At the DFT (PBEsol) level, a (20-21)-oriented Zr2GeN surface in P63/mmc shows a surface energy of 1.72 J/m². According to r2SCAN meta-GGA, Hf4C3 in C2/m has a shear modulus of 145 GPa and a Young's modulus of 347 GPa. At the r2SCAN meta-GGA level, Sr3Rh4Ga4 in I-43m shows a bulk modulus of 92 GPa. Experiment gives CoAsS (Pca21) a density of 6.5 g/cm³ (cobaltite). According to r2SCAN meta-GGA, cobaltite (cobalt sulfarsenide) has a density of 6.41 g/cm³, an energy above competing phases of 6 meV/atom and a cohesive energy of 3.97 eV/atom. At the r2SCAN meta-GGA level, the (211) surface of Zr3Hg in Pm-3n shows a work function of 3.65 eV. At the r2SCAN+rVV10 level, CaIn2Se4 in R-3m shows a density of 4.77 g/cm³, an energy above competing phases of 32 meV/atom and a cohesive energy of 3.72 eV/atom. According to r2SCAN meta-GGA, a (01-12)-oriented Y2Ni15Cu2 surface in R-3m has a work function of 4.08 eV. According to r2SCAN+rVV10, tantalum monosulfide (TaS) in P-6m2 has a bulk modulus of 215 GPa. At the r2SCAN meta-GGA level, a (211)-oriented L12-ordered CoPd3 surface shows a surface energy of 1.72 J/m². At the r2SCAN+rVV10 level, MgZnS2 in Pmn21 shows a net magnetic moment of 0.00 μB per atom. According to r2SCAN meta-GGA, RbZr2(AsO4)3 in R-3c has a formation energy of -2.29 eV per atom. At the r2SCAN meta-GGA level, a (001)-oriented Hf3Ge surface in P42/n shows a work function of 4.21 eV. According to r2SCAN meta-GGA, Ti3O3N2 in Cmcm has a formation energy of -2.62 eV per atom. According to r2SCAN meta-GGA, a (010)-oriented LiNb2O4 surface in Pnnm has a surface energy of 0.43 J/m². Measurements on SiO2 (Cc) find a volume of 14.74 Å³/atom (298 K, diffraction). At the r2SCAN meta-GGA level, monoclinic tridymite (silica) in Cc shows a volume of 14.8 Å³ per atom. According to a fit to the RPA's screening (on r2SCAN's bands), Ba3Zr2O7 in I4/mmm has an inverse range of the screening of 1.39 Å⁻¹. At the r2SCAN meta-GGA level, a (31-2)-oriented Ti3Ta2C4 surface in C2/m shows a surface energy of 2.01 J/m². According to r2SCAN meta-GGA, Ba4CoO6 in R-3c has a density of 6.35 g/cm³ and a cohesive energy of 5.07 eV/atom. At the r2SCAN meta-GGA level, the (10-1) surface of FeRh6Al3 in P21/m shows a surface energy of 2.37 J/m². According to r2SCAN meta-GGA, LaPr3 in I4/mmm has a volume of 36.9 Å³ per atom. At the HSE06 hybrid DFT level, Lu15ScZr16O56 in C2 shows a theoretical band gap of 5.83 eV. According to r2SCAN meta-GGA, MnIr2 in I41/amd has a volume of 13.8 Å³ per atom. Experimentally, GdVO4 (I41/amd) has a Néel temperature of 2.4 K (zircon type). According to HSE06 fit to orders, Monte Carlo, zircon-type gadolinium vanadate (transition: Néel) has a Néel temperature by the fit to orders in HSE06 of 2 K. According to r2SCAN meta-GGA, the (130) surface of V5SiC2 in Cmcm has a work function of 4.64 eV. At the the study of doping limits (r2SCAN, against HSE06's band edges) level, CaPrAlO4 in I4mm shows a n-type doping limit below the conduction-band bottom of -0.01 eV, a p-type doping limit above the valence-band top of 1.35 eV and a lower doping limit of -0.01 eV. According to r2SCAN+rVV10, AcC2 in I4/mmm has a formation energy of -0.27 eV per atom. At the r2SCAN meta-GGA level, In8Al16O35(CO) in P1 shows a volume of 10.0 Å³ per atom. According to r2SCAN meta-GGA, Er4PSe3 in Cmmm has a volume of 22.7 Å³ per atom. According to r2SCAN meta-GGA, Zr3NbN2 in Cmcm has a volume of 15.4 Å³ per atom. At the r2SCAN meta-GGA level, Zn2Ni3SbO8 in R-3m shows a shear modulus of 69 GPa and a Young's modulus of 184 GPa. At the r2SCAN+rVV10 level, ZrFeSi in Pnma shows a shear modulus of 99 GPa and a Young's modulus of 246 GPa. At the r2SCAN+rVV10 level, C15 CaPt2 shows a formation energy of -0.99 eV per atom.